Crystal	Symmetry	Case	Theory	Remark	Result	observed
monoclinic HfNb2TiO8	Pm	-	DFT-r2SCAN	-	density of states within about 0.4 eV of the Fermi level 0.230 states/eV per atom	-
CaF2	Fm-3m	Mg substituting for Ca, 1 in 16	DD-RSH-CAM	-	calculated widest gap near the Fermi level 13.43 eV; calculated gap between filled and empty levels 13.43 eV	undoped CaF2 (Fm-3m): optical gap 11.11 eV (single crystal, synchrotron normal-incidence reflectance)
Ba2OHI	-	(100) slab, around 12 Å in thickness, indices relative to the ordered structure's axes, outermost Ba exchanged for Ca	DFT-HSE06	-	ionization energy 5.87 eV	-
(10-10)-oriented rhombohedral Au2SnSb surface	R-3m	film 11.7 angstroms in thickness	DFT-HSE06	-	work function 4.56 eV	-
tetragonal Cs2AlH5	P4/mmm	-	DFT (LDA)	-	shear modulus (Hill average) 18.97 GPa; Young's modulus (Hill average) 45.23 GPa; elastic constant C11 51.39 GPa; elastic constant C12 -0.18 GPa; elastic constant C13 15.13 GPa; elastic constant C33 64.01 GPa	-
(110)-oriented δ-TaNO surface	-	film 9.7 angstroms in thickness	DFT-PBEsol	-	ionization energy 6.35 eV	-
(10-10)-oriented hexagonal ZrCoC surface	P-62m	film 5.1 angstroms in thickness	DFT-HSE06	doubtful: it includes the strain energy of another functional's geometry	surface energy 2.38 J/m2	-
monoclinic Bi3As5Se12	Pm	-	PET-OMAD-S (machine-learned potential)	doubtful: the cell and its end members may not have kept one structure	energy of mixing from Bi2Se3 and As2Se3 in the Pnma structure 25.18 meV/atom	-
(101)-oriented tetragonal MgScNi surface	P4/mmm	film 9.1 angstroms in thickness	vdW-DF2	doubtful: it includes the strain energy of another functional's geometry	surface energy 1.17 J/m2	-
orthorhombic Ni4GeSi3	Pmn21	-	HISS	-	density of states within about 0.4 eV of the Fermi level 0.193 states/eV per atom	-
monoclinic Sn2S3Te	C2/m	isolated sheet, 2L	rVV10	-	cleavage energy 0.39 J/m2	-
(101)-oriented tetragonal CaCu4Zn4 surface	I4/m	film 7.6 angstroms in thickness	PBEsol+D3(BJ)	doubtful: it includes the strain energy of another functional's geometry	surface energy 1.71 J/m2	-
monoclinic vanadium ditelluride	C2/m	-	PBEsol+DMFT	-	largest lasting moment of a d shell in the paramagnet 1.342 μB; largest instantaneous moment of a d shell 2.281 μB; mass enhancement of the quasiparticles 2.026	-
orthorhombic SrH2O2	Pnma	K atom occupying a Sr lattice site (K_Sr), substitution level 1/8	DFT-HSE06	-	calculated widest gap near the Fermi level 5.328 eV; calculated gap between filled and empty levels 0.240 eV; net spin moment of the cell 1 μB; largest spin moment on one atom 0.327 μB	-
Y2Pd2In	P4/mbm	(100) surface, 7.7 Å film	MS-B86bl	doubtful	density of states within about 0.2 eV of the Fermi level 0.633 states/eV per atom	-
FrNiBr3	P63/mmc	neutral Ni vacancy, 30-atom cell	DFT-PBEsol	-	net spin moment of the cell 8 μB; largest spin moment on one atom 1.291 μB	-
BaAu2SnSe4	I222	-	PET-OMat-S (machine-learned potential)	-	elastic Debye temperature 118.3 K	-
(110)-oriented monoclinic Pd8AgGa2 surface	C2/m	film 7.6 angstroms in thickness	DFT-HSE06	-	calculated band gap 0.00 eV	-
orthorhombic Rb2CuAgHfTe4	C222	-	DFT-PBEsol	-	formation energy -0.71 eV/atom	-
La2Ir4GeAs3	P-4m2	neutral As interstitial, 30-atom cell	OFR2	-	density of states within about 0.4 eV of the Fermi level 0.518 states/eV per atom	-
(110)-oriented tetragonal Nb2MoZn surface	P4/mmm	film 11.5 angstroms in thickness	r2SCAN+SOC	-	work function 4.70 eV	-
tetragonal Sc2Ru4GaAl	P4/mmm	Cd atom occupying a Ga lattice site (Cd_Ga), substitution level 1/4	DFT-PBEsol	-	density of states within about 0.4 eV of the Fermi level 0.996 states/eV per atom	-
B4P3As	P3m1	(11-20) surface, 4.8 Å film	DFT-PBEsol	-	ionization energy 5.74 eV	-
LaY4P5	Immm	(001) surface, 10.0 Å film	EV93	-	work function 3.30 eV	-